Computed values

## Ge1 O8 Ti3 in Cm, +1.5% isotropic strain within the (100) plane
GFN1-xTB (tight binding) results
remark: doubtful: it relaxed to a cell whose proportions differ from the given one's by over 8%
average volume per atom: 10 Å3/atom

## Ca3 Ge8 La1 in P-4m2
r2SCAN meta-GGA results
lattice parameter a: 4.524 angstrom
lattice parameter c: 13.88 angstrom
D_calc: 4.910 g/cm³
average nearest-neighbor distance: 2.674 angstrom

## fluorite-type AuGa2
optB86b-vdW results
second-order elastic constant C44: 21.14 GPa
Poisson's ratio (Hill): 0.403
longitudinal acoustic velocity (polycrystalline average): 3.180 km s⁻¹
transverse wave speed cT in a polycrystalline solid: 1.280 km s⁻¹
Debye temperature from elastic constants: 160.8 K
expt.: Debye temperature 192 K (calorimetric, specific heat at 1.4-4.2 K)

## Ge2 Si2 Ti1 Zr1 in F222, +0.75% isotropic strain within the (001) plane
DFT (PBE) results
lattice parameter a: 5.108 angstrom
length of lattice vector b: 8.751 angstrom
lattice parameter c: 8.919 angstrom
D_calc: 5.673 g/cm³
average nearest-neighbor distance: 2.660 angstrom
minimum first-shell distance around Si: 2.649 angstrom

## CaMgF4 in Cmmm, +1.2% uniaxial strain along [100]
MACE-MPA-0 (machine-learned potential) results
average volume per atom: 14 Å3/atom

## NaMgHCl2 in P2/m
PBE+D3(BJ) results
formation energy from the elements: -1.4 eV atom⁻¹

## Al2 Ga1 O6 Sc1 in R3
HSEsol results
computed lowest direct bandgap: 5.886 eV

## S5 Se1 Zr3, sheet
DFT (PBEsol) results
remark: doubtful
length of lattice vector b: 18.96 angstrom

## Al2 Ga1 In1 N4 in P-42m, +4.5% isotropic strain within the (100) plane
DFT (PBEsol) results
computed lowest direct bandgap: 1.640 eV

## Bi2 Cd1 Ti1 in R3m
LAK results
computed band-gap energy: 0.2 eV

## Ge1 Mg2 O4 Zn1 in R3m
DFT (PBE) results
hole eff. mass (directional harmonic avg.): 2.417 m_e

## Ag2 Co1 Cu2 in R3m, +1% isotropic strain within the (0001) plane
DFT (PBEsol) results
average volume per atom: 14 Å3/atom

## Cr2 Nb1 O8 Ti1 in Cmmm, P = 4 GPa
DFT (PBE) results
lattice parameter a: 6.443 angstrom
length of lattice vector b: 6.481 angstrom
lattice parameter c: 5.975 angstrom
D_calc: 4.962 g/cm³
average nearest-neighbor distance: 1.947 angstrom
⟨dNN⟩ (Cr site, 6-fold coordination): 1.945 angstrom

## Al2AsSb in Ima2
LAK results
remark: doubtful: it includes the strain energy of another functional's geometry
formation energy from the elements: -0.4 eV atom⁻¹

## Hg4 Se3 Te1 in P-43m
PET-OMAD-S (machine-learned potential) results
formation energy from the elements: -0.2 eV atom⁻¹

## Cd1 O8 Sc2 Si2 in P-3c1
DFT (PBE) results
average volume per atom: 15 Å3/atom

## Bi1 Sb1 Te3, sheet, strained -1.5% along both in-plane axes
PBE+D3 results
hole eff. mass (directional harmonic avg.): 0.265 m_e
E_strained − E_unstrained: 3.765 meV per atom
mean normal membrane stress (tension positive): -1.258 N/m

## O2 Si1 in C2/c, -2.25% isotropic strain within the (001) plane
PBE+D3 results
electron effective mass m*: 0.52 m_e
expt.: O2 Si1 (amorphous): electron mass 0.5 m_e (film, tunnelling effective mass, thermally grown thin oxide, Fowler-Nordheim tunnelling)

## chalcopyrite AgGaSe2
MACE-MPA-0 (machine-learned potential) results
formation energy from the elements: -0.5 eV atom⁻¹
expt.: formation enthalpy -239.4 kJ/mol, or -0.6203 eV/atom (298 K, EMF)

## Mg5 O6 Zn1 in C2/m, -3.6% axial strain in the [100] direction
rigid-ion Morse (force field) results
average volume per atom: 9 Å3/atom

## MgCdS2 in P3m1, on the lattice of MgCdSe2
PBE0@PBE results
computed band-gap energy: 3.1 eV

## Nb1 Ru1 Si1 in F-43m
DFT (PBE) results
average volume per atom: 17 Å3/atom

## As1 I1 Pb1 Sr1 in Pmm2
rVV10 results
remark: doubtful: the gap is so narrow that the bands may be crossed or inverted
computed band-gap energy: 0.1 eV

## Au1 Cl6 K2 Y1 in Fm-3m, with the lattice vectors of K2AuSbCl6
r2SCAN meta-GGA results
average nearest-neighbor distance: 2.839 angstrom
⟨dNN⟩ (Y site, 6-fold coordination): 2.605 angstrom

## wurtzite CdTe in P63mc
SevenNet-0 (machine-learned potential) results
average volume per atom: 36 Å3/atom
expt.: CdTe (F-43m): volume 34.01 Å³/atom (diffraction)

## Al1 Ca1 Cd1 Si2 in P3m1
DFT (PBE) results
electronic DOS in a window of about ±0.2 eV centered on the Fermi energy: 0.389 states/eV per atom

## Cr3 Se4 in C2/m
DFT (PBEsol) results
electronic DOS in a window of about ±0.2 eV centered on the Fermi energy: 0.406 states/eV per atom
spin polarization P close to the Fermi level: 17.67 %
highest spin moment of any atom: 3.118 Bohr magnetons
expt.: ordered moment 3 μB (for Cr, 4.2 K, Cr II site)

## Bi2Sb2STe5 in C2/m
MACE-MPA-0+D3(BJ) (machine-learned potential) results
formation energy from the elements: -0.2 eV atom⁻¹

## N1 W2 in I4_1/amd
DFT (PBEsol) results
electronic DOS in a window of about ±0.2 eV centered on the Fermi energy: 0.567 states/eV per atom

## Mn2Fe2Pt11Ge5 in R-3m
DFT (PBE) results
magnetization M: 0.7 Bohr magnetons per atom

## GeGa4Te7 in P-3m1
rev-vdW-DF2 results
formation energy from the elements: -0.2 eV atom⁻¹

## Ge2 Sb1 Sc1 Te5 in P3m1, +2.4% isotropic strain within the (0001) plane
HSE06 hybrid DFT results
computed band-gap energy: 0.6 eV